Computed values

DFT (r2SCAN) gives BaIr2Ga2 (#139) a bulk elastic modulus of 71 GPa.

Measurements on SnTa2O6 (Cc) find a volume of 12.85 Å³/atom (diffraction). DFT (r2SCAN) gives thoreaulite (SnTa2O6) a volume per atom of 13.0 Å^3/atom.

DFT (r2SCAN) predicts that rubidium hexafluorotantalate (#225) has a shear elastic modulus of 4 GPa and a modulus of elasticity of 12 GPa.

DFT (r2SCAN) predicts that Na4WO5 (#87) (spin polarization neglected) has a D_calc of 4.85 g/cm³ and an energy of cohesion of 4.73 eV/atom.

r2SCAN+rVV10 gives RbCuGeS3 (#17) a ΔH_f of -0.73 eV/atom.

DFT-PBE gives AgHgF8 (#2) a magnetization M of 0.10 μB/atom.

r2SCAN+U+rVV10 predicts that vanadyl hydroxide (#44) (remark: the magnetic order is undecided) has a magnetization M of 0.00 μB/atom.

r2SCAN+rVV10 gives Hg2CdSe3 (#44) a bulk elastic modulus of 53 GPa.

DFT (r2SCAN) gives the (010) surface plane of Hf2Ti3Ni2Os3 (#63) (spin polarization neglected) a workfunction of 3.94 eV.

When Na2PtO2 (Immm) is measured, the volume is 13.71 Å³/atom (diffraction). r2SCAN+rVV10 predicts that Na2PtO2 (#71) has a volume per atom of 13.3 Å^3/atom.

DFT (r2SCAN) gives KCu3Cd(CN)6 (#149) a ΔH_f of 0.15 eV/atom.

DFT (r2SCAN) predicts that Cs3SrTlSn3 (#9) has a volume per atom of 45.3 Å^3/atom.

DFT (r2SCAN) predicts that Mn3RhIr4 (#65) has a magnetization M of 0.32 μB/atom.

hybrid DFT (HSE06) predicts that PdPt2Cl6 (#12) has a calculated smallest direct gap of 2.13 eV.

DFT (r2SCAN) gives KNb3O4F2 (#8) (spin polarization neglected) a volume per atom of 15.4 Å^3/atom.

a learned potential, on a structure that the potential relaxed and DFT didn't gives RbAg2F7 (#5) a V_MLIP (MLIP-relaxed geometry, not DFT-relaxed) of 16.37 Å^3/atom, an energy of formation ΔE_f from a machine-learned interatomic potential at the geometry optimized with that potential rather than DFT of -1.373 eV/atom and a MLP-predicted formation energy with respect to competing phases for a structure relaxed by the MLP only, without DFT of 39 meV atom⁻¹.

DFT-PBE gives Li6MgSi2 (#156) a magnetization M of 0.00 μB/atom.

DD-r2SCANH gives Li2MgO2 (#164) a calculated bandgap energy of 8.92 eV.

DFT (r2SCAN) predicts that GeReF8 (P4/mmm) has a ΔH_f of -2.30 eV/atom.

DFT (r2SCAN) predicts that BeV2SiO8 (#5) has a ΔH_f of -2.67 eV/atom.

r2SCAN+rVV10 gives MnZr2NS2 (#164) a largest atom-resolved magnetic moment of 4.21 μ_B, a saturation magnetisation μ_0M_s of 0.59 T, an absolute spin polarisation at the Fermi level of 22 % and an energy advantage of parallel spin alignment over the best alternative arrangement of 7 meV per magnetic atom.

hybrid DFT (HSE06) predicts that CuAl3TaN5 (#160) has a ΔH_f of -1.15 eV/atom.

r2SCAN+U predicts that CsKVF7 (#59) has a mean discharge potential against lithium with a lower cut-off of 1.5 V of 3.22 V, a specific capacity for lithium down to 1.5 V of 264 mAh/g and a volume change on Li uptake down to 1.5 V of 1 %.

r2SCAN+rVV10 predicts that Li5Fe2N4 (#23) has a volume per atom of 9.5 Å^3/atom.